Simulation summary

| crystal | space group | system | method | remark | result | expt. |
|---|---|---|---|---|---|---|
| trigonal SrMgZn₂Ge₂ | P-3m1 | - | HSE06 | - | calculated band gap 0.00 eV | - |
| tetragonal MnHg₃Se₄ | P-42m | - | MACE-MPA-0 (machine-learned potential) | - | isotropic shear modulus μ (Hill approximation) 11.98 GPa; aggregate Young's modulus Y (VRH) 32.71 GPa; Hill-averaged Poisson ratio 0.365; longitudinal sound speed in the polycrystalline material 2.879 km/s; polycrystalline shear wave velocity 1.327 km/s; θD from the mean sound velocity 143.8 K | - |
| cubic K₂YO₆I | Fm-3m | - | MACE-MPA-0 (machine-learned potential) | - | V/N 14.6 A^3/atom | - |
| trigonal YAgSe₂ | P-3m1 | - | HSE06 | without LO-TO splitting | ω_max(Γ) 209 1/cm | - |
| Pd2Cu2InSn | I4mm | - | vdW-DF3-opt2 | - | calculated band gap 0.00 eV | - |
| tetragonal Mg₂HfZr₃In₆ | I4mm | 3 GPa | PBEsol | - | V/N 20.7 A^3/atom | - |
| cubic perovskite CaTiO₃ | - | - | HSE06 | - | V/N 11.3 A^3/atom | CaTiO3 (Pnma): volume 11.17 Å³/atom (298 K, diffraction) |
| ScGaAlN3 | Imm2 | - | r2SCAN | - | lowest optical phonon frequency at Γ (imaginary shown as negative) 142.6 1/cm | - |
| rhombohedral Al₅AsSb₄ | R3m | 3 GPa | HSE06 | without LO-TO splitting | ω_max(Γ) 380 1/cm | - |
| hexagonal ZnMoN₂ | P6₃mc | (10-10)-plane biaxial strain: +3%, cell clamped out of plane | r2SCAN | - | calculated band gap 0.00 eV | - |
| Mg4RhAg | P4/mmm | at 3 GPa | r2SCAN | - | lattice parameter a 3.233 Å; c 9.890 Å; ρ 4.948 g/cm³; average nearest-neighbour interatomic distance 2.733 Å; smallest first-neighbour distance of rhodium 2.669 Å; largest Rh–ligand distance in the first coordination shell 2.669 Å | - |
| tetragonal Mn₃FeNi₂ | P4/mmm | (110) in-plane biaxial strain of +3% | SevenNet-l3i5 (machine-learned potential) | - | strain energy 24.50 meV atom⁻¹; half-trace of the in-plane stress tensor (compression negative) 10.30 GPa | - |
| rhombohedral HfZrSnS₆ | R3 | 2 GPa | HSE06+D3(BJ) | - | lowest optical phonon frequency at Γ (imaginary shown as negative) 55.26 1/cm | - |
| tetragonal MgMoRh₂ | P4/mmm | - | HSE06 | - | mean density of states in a window of roughly ±0.2 eV centred on EF 0.469 states/eV per atom | - |
| InAl3PSb3 | Pmm2 | - | r2SCAN | - | formation enthalpy -0.31 eV atom⁻¹ | - |
| monoclinic CdCu₂SnTe₃Se | Cm | - | HSE06 | - | calculated Eg (direct) 0.675 eV | - |
| cubic Co₃PtN | Pm-3m | - | HSE12 | - | maximum site-projected spin moment 2.033 μB | - |
| Pb3Sn2S4Se | R3m | +0.8% biaxial strain in the (0001) plane | r2SCAN | doubtful: the cell's symmetry or starting geometry may have kept it from a lower structure | c 51.19 Å | - |
| tetragonal HfRh₂Ga | I4/mmm | - | HSE06 | - | C13 166.9 GPa; C33 295.1 GPa; C44 99.88 GPa; Hill-averaged Poisson ratio 0.314; longitudinal sound speed in the polycrystalline material 5.120 km/s; polycrystalline shear wave velocity 2.664 km/s | - |
| hexagonal ZnO | P6₃mc | (11-20)-plane biaxial strain: +1%, cell clamped out of plane | r²SCAN0 | - | calculated Eg (direct) 3.412 eV; strain energy 2.530 meV atom⁻¹; half-trace of the in-plane stress tensor (compression negative) 3.400 GPa | unstrained ZnO (hexagonal, P63mc): band gap 3.35 eV |
| MgPt5P | P4/mmm | - | PET-OMat-S (machine-learned potential) | - | formation enthalpy -0.59 eV atom⁻¹ | - |
| monoclinic Y₆Zn₄GaSn | C2/m | - | r2SCAN | - | formation enthalpy -0.53 eV atom⁻¹ | - |
| Ca3VO4 | P2/c | - | PBEsol | - | V/N 12.2 A^3/atom | - |
| tetragonal NaLiRaSnSe₄ | I-4 | +2.4% [001] uniaxial strain | r²SCAN+D3(BJ)+SOC | - | V/N 29.2 A^3/atom | - |
| tetragonal Tl₄Cu₃AgS₄ | I-42m | - | r²SCAN+rVV10 | - | formation enthalpy -0.34 eV atom⁻¹ | - |
| trigonal SnGe₇C₄ | P3m1 | - | r2SCAN | - | lattice parameter a 3.522 Å; c 17.82 Å; ρ 5.856 g/cm³; average nearest-neighbour interatomic distance 2.089 Å; smallest first-neighbour distance of germanium 1.969 Å; largest Ge–ligand distance in the first coordination shell 2.446 Å | - |
| tetragonal Al₂CO | I-42d | - | SevenNet-0 (machine-learned potential) | without LO-TO splitting | ω_max(Γ) 801 1/cm | - |
| orthorhombic Ba₂GeS₄ | Ama2 | - | PBEsol | - | formation enthalpy -1.49 eV atom⁻¹ | - |
| tetragonal MoAuZn | P4mm | - | r2SCAN | - | (ρλ)_c 14.04 10⁻¹⁶ Ω m² | - |
| Rb2Ga2SiGe | Amm2 | - | PBEsol | - | V/N 28.9 A^3/atom | - |
| Hg4ZnS5 | I-4m2 | -0.5% uniaxial strain along [100] | PBEsol | without LO-TO splitting | ω_max(Γ) 282 1/cm | - |
| tetragonal Ti₈Pd | I4/mmm | - | r2SCAN | - | mean density of states in a window of roughly ±0.2 eV centred on EF 1.691 states/eV per atom | - |